{"compound": "defect chalcopyrite cadmium selenogallate", "system": "+1.5% biaxial strain in the (110) plane", "method": "r²SCAN", "mean atomic volume [Å³ per atom]": 26.6, "lab value": "unstrained CdGa2Se4 (I-4): volume = 25.28 Å³/atom (diffraction)"}
{"compound": "Co2HfSi2", "space_group": "No. 139", "method": "LDA", "remark": "without LO-TO splitting", "highest-frequency Γ mode without LO–TO splitting [1/cm]": 549}
{"compound": "Hf4CN2", "space_group": "No. 139", "system": "on the lattice of Nb4CN2", "method": "PBE", "D(E) averaged from about 0.2 eV below to about 0.2 eV above EF [states/eV per atom]": 0.473}
{"compound": "CdI2-type hafnium(IV) sulfide", "system": "+1.5% biaxial strain in the (0001) plane", "method": "GW (G₀W₀@LDA)", "computed energy gap [eV]": 1.91, "lab value": "HfS2 (P-3m1): band gap = 2.06 eV (an indirect gap, at 20 K, by optical transmittance and thermoreflectance, on a single crystal)"}